Computed values

Mn₃Fe₃GaGe in P4mm (biaxial ε_∥ = +0.75%, (001) plane) was studied in DFT-PBE, where its V/N equals 12.2 Å3/atom.

BaCa2PbSe in P4/mmm was studied in DFT-PBE, where its V/N equals 38.3 Å3/atom.

WMo2ReS8 in Pmm2 was studied in PBE+D3(BJ), where its V/N equals 17.2 Å3/atom.

Within DFT-PBE, GaInAsSb in R3m is found to have a V/N of 29.8 Å3/atom.

Mg₃PAs in Pmm2 (biaxial ε_∥ = +3%, (010) plane) was studied in r²SCAN+D3(BJ), where its V/N equals 23.3 Å3/atom.

Cd₂ZnF₆ in Immm was studied in DFT-PBEsol, where its V/N equals 12.1 Å3/atom.

Within DFT-PBEsol, Al₃InSb₄ in Pm3̄m is found to have a V/N of 24.2 Å3/atom.

Within DFT-PBEsol, BaTi₃O₆ in P4/mmm is found to have a V/N of 11.7 Å3/atom.

TaNbP₂ in P4/mmm was studied in DFT-r2SCAN, where its V/N equals 16.1 Å3/atom.

HfZrO₄ in Pc (under an applied pressure of 10 GPa) was studied in DFT-PBE, where its V/N equals 11.0 Å3/atom.

Within DFT-PBEsol, Heusler MnFe₂Al in Fm3̄m (+2.4% axial strain in the [110] direction) (remark: not the ground state) is found to have a V/N of 11.1 Å3/atom.

Within DFT-PBE, In3Sn in Pmmn is found to have a V/N of 28.1 Å3/atom.

Hf2Ti2C3N in R-3m (+1.5% uniaxial strain along [0001]) was studied in PET-OMAD-S (machine-learned potential), where its V/N equals 11.0 Å3/atom.

Within DFT-PBEsol, zinc-blende BN (under an applied pressure of 1.5 GPa) is found to have a V/N of 5.8 Å3/atom. Experiment gives BN (F-43m) at ambient pressure a volume of 5.91 Å³/atom (diffraction).

InGaAl₃As₅ in R3m was studied in GFN1-xTB (tight binding), where its V/N equals 22.9 Å3/atom.

Within DFT-PBEsol, Mo₄AlC₃ in P6₃/mmc (+3% axial strain in the [112̄0] direction) is found to have a V/N of 12.0 Å3/atom.